Simulation summary

compound, space group, system, theory, cell volume per atom [Å³/atom], experiment
Ba2Al4Si3Sn, P-4m2, -, revTPSS, 22.7, -
AgCuIn2S4, I-4, at 4 GPa, DFT (PBEsol), 21.1, -
LuWO4, Cmmm, -, TM, 12.7, -
scheelite-type BaMoO4, I41/a, +0.8% axial strain in the [100] direction, DFT (PBEsol), 16.4, "unstrained BaMoO4 (I41/a): volume 16.67 Å³/atom (298 K, diffraction)"
Cd3HgSe3Te, P3m1, -, PET-MAD-S 1.6 (machine-learned potential), 30.5, -
IrAg2CuAl4, P3m1, -, PET-MAD-S 1.6 (machine-learned potential), 15.7, -
BaLuPd2P2, C2/m, -, r2SCAN meta-GGA, 21.0, -
FeAl, Imma, at 2 gigapascals, AM05, 12.0, FeAl (Pm-3m) at ambient pressure: volume 12.32 Å³/atom (diffraction)
Ni2CuIn, I-4m2, -, PET-OMat-S (machine-learned potential), 13.3, -
Pd2Zn3, P-3m1, -, r2SCAN meta-GGA, 15.8, -
TaAs, I41md, +1% axial strain in the [001] direction, SevenNet-0+D3(BJ) (machine-learned potential), 17.1, -
Mg3Zn2O5, I4/mmm, at 12 gigapascals, rigid-ion Morse (force field), 8.8, -
Zr8Pt2AgAu, I4/mmm, -, r2SCAN meta-GGA, 20.6, -
Ca2AuGa3, Cm, -0.8% axial strain in the [001] direction, HSE06 hybrid DFT, 21.4, -
CO2, P42/mnm, at 2 gigapascals, HSE06+D3, 12.9, "CO2 (Pa-3) at ambient pressure: volume 14.82 Å³/atom (150 K, diffraction)"
K2In2PbSn, P4mm, -, DFT (PBEsol), 33.4, -
Ti5Pt, Cmmm, -, DFT (PBEsol), 15.9, -
Co2NiAl3, C2/m, -1.5% equibiaxial strain in (001), PET-OMat-S (machine-learned potential), 12.0, -
Pb2SiGe3, Cm, -, r2SCAN+SOC, 27.7, -
BiNbO4, Cmc21, -, SevenNet-l3i5 (machine-learned potential), 14.6, BiNbO4 (P-1): volume 13.55 Å³/atom (diffraction)
VPtGa, F-43m, -, vdW-DF-C09, 16.6, -
Ba3SrN4Cl2, P1, -, HSE06 hybrid DFT, 22.8, -
VNbCSn, P-3m1, -, PET-MAD-S 1.6 (machine-learned potential), 14.7, -
Y2Fe4Si3Ge, Amm2, +2.4% biaxial strain in the (001) plane, PET-OMat-S (machine-learned potential), 15.6, -
RbMgAgTe2, I-4m2, -, HSE06 hybrid DFT, 32.6, -
ZrSc2Al9, P-3m1, -, DFT-LDA, 16.4, -
AgInTe2, I-42m, +0.5% equibiaxial strain in (110), r2SCAN meta-GGA, 35.4, unstrained AgInTe2 (I-42d): volume 33.02 Å³/atom (diffraction)
rock-salt PbSe, Fm-3m, -, HSE12, 29.3, volume 28.71 Å³/atom (diffraction)
Ta2AlC MAX phase, -, -, HSE06 hybrid DFT, 14.2, -
CrHfAs2, P-3m1, -, DFT (PBEsol), 17.6, -
NaSe, R3m, -, BLYP, 28.0, -
Au2CdSiSe2Te2, Fmm2, -, DFT-LDA, 26.6, -